| Formula | Symmetry | System | Functional | Remark | Result | observed |
|---|---|---|---|---|---|---|
| LiRh5In6 | Pmmn | (001) surface | r²SCAN | on (001), nearest to Rh | barrier to splitting gaseous H2 in r2SCAN 0.12 eV | - |
| Nb3Fe3Al2 | C2/c, no. 15 | - | r²SCAN | - | mean energy of a set of vacancies 2.20 eV | - |
| Ba8Ca3HgSe4O24 | Pm-3m | - | r²SCAN | - | bulk modulus 124 GPa | - |
| Na11TlRh6F36 | P3, no. 143 | - | r²SCAN | - | energy of formation -2.31 eV/atom | - |
| Mn3FeCo4Sb2 | I4/mmm, no. 139 | - | r²SCAN | - | bulk modulus 110 GPa | - |
| SrLaAsS | R3m, no. 160 | - | r²SCAN+rVV10 | - | energy of formation -2.09 eV/atom | - |
| Na14Li (3 0 1) surface | P4_2/mnm, no. 136 | - | r²SCAN | perhaps lowered by a distortion | surface energy 0.25 J/m2 | - |
| Ta6NiOs (1 1 0) surface | Pm-3, no. 200 | spin-unpolarized | r²SCAN | - | surface energy 3.21 J/m2 | - |
| Ca2MgCu2 | Immm | - | r²SCAN | - | density 3.36 g/cm³; cohesive energy 2.83 eV/atom; states at Fermi level 0.594 per eV per atom | - |
| Ta3Be2Si (1 2 0) surface | Pnma, no. 62 | - | r²SCAN | - | surface energy 3.04 J/m2 | - |
| Mo2AlB2 | P4/mbm | (110) surface | r²SCAN | - | work function 3.99 eV | - |
| PtCu2 | P2/m, no. 10 | - | r²SCAN | - | energy of formation -0.14 eV/atom | - |
| ZrIrAl | Pnma, no. 62 | - | HSE06 | - | volume 17.2 Å³/atom | - |
| Rb2CdSnS4 | C2/c | - | r²SCAN | - | energy of formation -1.04 eV/atom | - |
| HoAlO3 perovskite | - | - | r²SCAN | - | energy of formation -3.68 eV/atom | - |
| TiWN4H2 | Pm, no. 6 | - | r²SCAN+rVV10 | - | shear modulus 41 GPa; Young's modulus 105 GPa | - |
| SiC | Pnnm, no. 58 | - | HSEsol | - | calculated least direct gap 3.70 eV; density 3.23 g/cm³; energy above competing phases 42 meV/atom | SiC (cubic, F-43m): smallest direct gap = 6.0 eV (300 K); SiC (hexagonal, P63mc): density = 3.21 g/cm³ (293 K) |
| Ta2B | I4/m | - | r²SCAN | - | volume 13.6 Å³/atom | Ta2B (I4/mcm): volume = 13.56 Å³/atom (diffraction) |
| MgSi2O5 | Pnna, no. 52 | - | r²SCAN | - | density 2.32 g/cm³; cohesive energy 6.16 eV/atom | - |
| PdPt2Ag12Au21 | P-1, no. 2 | - | r²SCAN | - | net moment 0.00 μB/atom | - |
| Zn3RuI8 | P6_3mc, no. 186 | substitutional lithium on the zinc site (Li_Zn) | r²SCAN+rVV10, against HSE06's band edges | - | defect's acceptor level, above the valence-band top 0.79 eV; defect's deepest level, from the nearer band edge 0.79 eV; peak energy of the acceptor's emission 1.57 eV; defect's classical barrier to capture 3.74 eV | - |
| Gd8AgGa7O24 | P1, no. 1 | - | r²SCAN | - | density 8.10 g/cm³; energy above competing phases 54 meV/atom; cohesive energy 5.86 eV/atom | - |
| Ruddlesden–Popper Sr2FeO3F | - | - | r²SCAN+U | - | density 5.04 g/cm³; energy above competing phases 3 meV/atom | - |
| Os3Si4P3 | Im-3m, no. 229 | - | r²SCAN | - | bulk modulus 214 GPa | - |